Na3AgIn2 (Fd-3m): calculated and measured properties

Volume: calculated: r2SCAN 26.53 Å³/atom | expt.: 26.87 Å³/atom (diffraction)
Lattice constant a: calculated: r2SCAN 13.64 Å; PBEsol 13.54 Å | expt.: 13.714 Å (diffraction)